With PBEsol, we obtain for LuZrInAl (P4mm, no. 99) (remark: without LO-TO splitting) a maximum zone-center phonon frequency (no LO-TO splitting) of 286 cm-1.

With HSE06+D3, we obtain for C6H2B2Cl2O4 (P-1, no. 2) (at p = 4 GPa) (remark: without LO-TO splitting) a maximum zone-center phonon frequency (no LO-TO splitting) of 3312 cm-1.

Calculations on Zr4HfMoN6 (C2/m, no. 12) with PET-OMat-S (machine-learned potential) (remark: without LO-TO splitting) yield a maximum zone-center phonon frequency (no LO-TO splitting) of 718 cm-1.

Calculations on Hg3SeTe2 (I-4m2) with PBEsol (remark: without LO-TO splitting) yield a maximum zone-center phonon frequency (no LO-TO splitting) of 149 cm-1.

With PET-OMAD-S (machine-learned potential), we obtain for NbMo5N3 (P3m1, no. 156) (remark: without LO-TO splitting) a maximum zone-center phonon frequency (no LO-TO splitting) of 656 cm-1.

With PBEsol, we obtain for YLuBi2 (P4/mmm) (remark: without LO-TO splitting) a maximum zone-center phonon frequency (no LO-TO splitting) of 158 cm-1.

With MACE-MPA-0 (machine-learned potential), we obtain for Ti2ReIr2CoAl2 (P-4m2, no. 115) (remark: without LO-TO splitting) a maximum zone-center phonon frequency (no LO-TO splitting) of 340 cm-1.

With WC, we obtain for AsSeF (P6_3mc, no. 186) (remark: without LO-TO splitting) a maximum zone-center phonon frequency (no LO-TO splitting) of 325 cm-1.

Calculations on ordered Cd0.8Zn0.2Se (R-3m, no. 166) with SevenNet-l3i5 (machine-learned potential) (remark: without LO-TO splitting) yield a maximum zone-center phonon frequency (no LO-TO splitting) of 161 cm-1.

Calculations on Cs2Cd2PBi (P4mm) with PET-OMAD-S (machine-learned potential) (remark: without LO-TO splitting) yield a maximum zone-center phonon frequency (no LO-TO splitting) of 204 cm-1.

Calculations on Rh2In3 (P-3m1, no. 164) with MACE-MPA-0 (machine-learned potential) (remark: without LO-TO splitting) yield a maximum zone-center phonon frequency (no LO-TO splitting) of 175 cm-1.

Calculations on cubic cesium lead chloride (Pm-3m, no. 221) (-3% equibiaxial strain in (001)) with PBEsol (remark: without LO-TO splitting) yield a maximum zone-center phonon frequency (no LO-TO splitting) of 192 cm-1.

Calculations on ordered Hg0.5Cd0.5S (R3m, no. 160) (cell parameters taken from HgZnS2) with PET-OMAD-S (machine-learned potential) (remark: without LO-TO splitting) yield a maximum zone-center phonon frequency (no LO-TO splitting) of 355 cm-1.

With PET-OMat-S+D3(BJ) (machine-learned potential), we obtain for BeHg3TeSe3 (Cm, no. 8) (remark: without LO-TO splitting) a maximum zone-center phonon frequency (no LO-TO splitting) of 471 cm-1.

As measured, unstrained InSe (P63/mmc) has a highest zone-centre phonon of 226.7 cm⁻¹ (single crystal, Raman). With SevenNet-l3i5+D3(BJ) (machine-learned potential), we obtain for β-InSe (P63/mmc) (+1% biaxial strain in the (0001) plane) (remark: without LO-TO splitting) a maximum zone-center phonon frequency (no LO-TO splitting) of 213 cm-1.

Calculations on TiIr2 (Fd-3m) with PET-MAD-S 1.6 (machine-learned potential) (remark: without LO-TO splitting) yield a maximum zone-center phonon frequency (no LO-TO splitting) of 307 cm-1.

Calculations on MoPt12 (Im-3, no. 204) with EAM (force field) (remark: without LO-TO splitting) yield a maximum zone-center phonon frequency (no LO-TO splitting) of 195 cm-1.

Calculations on TiWCo3 (Cc, no. 9) with PET-OMat-S (machine-learned potential) (remark: without LO-TO splitting) yield a maximum zone-center phonon frequency (no LO-TO splitting) of 314 cm-1.

Calculations on Li3AgSc8Ni4 (I4/mmm, no. 139) with PET-OMat-S (machine-learned potential) (remark: without LO-TO splitting) yield a maximum zone-center phonon frequency (no LO-TO splitting) of 351 cm-1.

Calculations on Hg3PdGa2Al3 (P-62m) with HSE06 (remark: without LO-TO splitting) yield a maximum zone-center phonon frequency (no LO-TO splitting) of 249 cm-1.

With PET-MAD-S 1.6 (machine-learned potential), we obtain for zinc nitride (R-3c, no. 167) (remark: without LO-TO splitting) a maximum zone-center phonon frequency (no LO-TO splitting) of 543 cm-1.

Calculations on CoPd (P4/mmm) with PBEsol (remark: without LO-TO splitting) yield a maximum zone-center phonon frequency (no LO-TO splitting) of 235 cm-1.

In the lab, unstrained Tl3AsS3 (R3m) shows a highest zone-centre phonon of 357 cm⁻¹ (powder, 77 K, infrared absorption). Calculations on Tl3AsS3 (R3m, no. 160) (-1.6% equibiaxial strain in (0001)) with PBEsol (remark: without LO-TO splitting) yield a maximum zone-center phonon frequency (no LO-TO splitting) of 344 cm-1.

Calculations on LaAgSb (P6_3/mmc, no. 194) with PET-OMat-S (machine-learned potential) (remark: without LO-TO splitting) yield a maximum zone-center phonon frequency (no LO-TO splitting) of 142 cm-1.

With PBEsol, we obtain for Pt4Ni4Ga (I4/mmm) (remark: without LO-TO splitting) a maximum zone-center phonon frequency (no LO-TO splitting) of 253 cm-1.

Calculations on C11H6ClO3P (P-1, no. 2) with r2SCAN+D3(BJ) (remark: without LO-TO splitting) yield a maximum zone-center phonon frequency (no LO-TO splitting) of 3266 cm-1.

Calculations on UZn2P2O10 (C2/m, no. 12) with PBEsol (remark: without LO-TO splitting) yield a maximum zone-center phonon frequency (no LO-TO splitting) of 1074 cm-1.

Calculations on Cu6ZnGa (P-6m2, no. 187) with PET-OMAD-S (machine-learned potential) (remark: without LO-TO splitting) yield a maximum zone-center phonon frequency (no LO-TO splitting) of 239 cm-1.

With PET-OMat-S (machine-learned potential), we obtain for ordered CdSe0.8Te0.2 (Immm, no. 71) (remark: without LO-TO splitting) a maximum zone-center phonon frequency (no LO-TO splitting) of 146 cm-1.

Calculations on PdPt2Al (P4/mmm, no. 123) with PBEsol (remark: without LO-TO splitting) yield a maximum zone-center phonon frequency (no LO-TO splitting) of 238 cm-1.

With r2SCAN, we obtain for LaOsSbO6 (P312) (remark: without LO-TO splitting) a maximum zone-center phonon frequency (no LO-TO splitting) of 690 cm-1.

Calculations on CaPb2Br6 (R-3m, no. 166) with rVV10 (remark: without LO-TO splitting) yield a maximum zone-center phonon frequency (no LO-TO splitting) of 214 cm-1.